Task: estimate the DFT-HSE06 result for GaInB₂N₄ in I4̄2m.
Answer: calculated smallest valence-to-conduction band gap at the same k-point 3.415 eV, Hill shear modulus 148.9 GPa, Hill Young's modulus EH 372.8 GPa, elastic tensor component C11 374.9 GPa, elastic tensor component C12 172.9 GPa and elastic tensor component C13 172.8 GPa

Task: estimate the DFT-HSE06 result for SnMg₂S₄ in I4̄2m.
Answer: calculated smallest valence-to-conduction band gap at the same k-point 3.692 eV, Hill shear modulus 14.19 GPa, Hill Young's modulus EH 36.86 GPa, elastic tensor component C11 40.54 GPa, elastic tensor component C12 20.77 GPa and elastic tensor component C13 28.17 GPa
Experiment gives SnMg2S4 (orthorhombic, Pnma) a band gap of 2.05 eV (approximate).

Q: What does DFT-HSE06 give for SrLa2Te2F4 in I4/mmm?
A: The calculated smallest valence-to-conduction band gap at the same k-point is 1.254 eV.

Task: estimate the BLYP+D3 result for ordered Sr₀.₅Ca₀.₅Te₂ in P4/nbm.
Answer: calculated smallest valence-to-conduction band gap at the same k-point 1.227 eV

Q: What does r²SCAN+D3(BJ) give for C28H12F4N4O2S2 in P-1 (at 2 GPa) (remark: doubtful: the cell isn't fully relaxed)?
A: The calculated smallest valence-to-conduction band gap at the same k-point is 0.411 eV.

Task: estimate the DD-r²SCANH result for MgBr2 in Fm-3m.
Answer: calculated smallest valence-to-conduction band gap at the same k-point 4.592 eV
In the lab, MgBr2 (P-3m1) shows a band gap of 8.2 eV.

Task: estimate the DD-r²SCANH result for NbGaCa₂O₆ in I4/m.
Answer: calculated smallest valence-to-conduction band gap at the same k-point 6.059 eV

Q: What does DFT (LDA) give for Pb3GeO5 in P-43m?
A: The calculated smallest valence-to-conduction band gap at the same k-point is 1.689 eV.

Q: What does DFT-HSE06 give for BiSn₂SbTe₅ in Cmc2₁?
A: The calculated smallest valence-to-conduction band gap at the same k-point is 0.614 eV.

Q: What does r²SCAN+rVV10 give for krypton (Kr) in Im3̄m (at a pressure of 1 GPa)?
A: The calculated smallest valence-to-conduction band gap at the same k-point is 8.045 eV.
Measurements on Kr (Fm-3m) at ambient pressure find a band gap of 11.6 eV (exciton series limit in absorption and reflection).

Task: estimate the HSE06@PBE result for CdBa₂N₂ in I4/mmm (+1% strain along the [110] axis, no transverse cell relaxation).
Answer: calculated smallest valence-to-conduction band gap at the same k-point 1.215 eV

Task: estimate the DD-r²SCANH result for C₁₄H₄S₁₂ in P2₁ (under uniaxial strain of -1.6% in the [100] direction).
Answer: calculated smallest valence-to-conduction band gap at the same k-point 2.966 eV

Q: What does DFT (LDA) give for CdCa₂Sb₂ in Cmc2₁?
A: The calculated smallest valence-to-conduction band gap at the same k-point is 0.535 eV.

Q: What does rSCAN give for Pb2TiO4 in I4/mmm?
A: The calculated smallest valence-to-conduction band gap at the same k-point is 1.795 eV.

Q: What does DFT-r2SCAN give for CsNaBi2Ti4O12 in Amm2 (-1.5% biaxial strain in the (001) plane)?
A: The calculated smallest valence-to-conduction band gap at the same k-point is 2.895 eV.

Q: What does GLLB-SC give for Ca₂Sr₂Sb₂S in I4/mmm?
A: The calculated smallest valence-to-conduction band gap at the same k-point is 2.395 eV.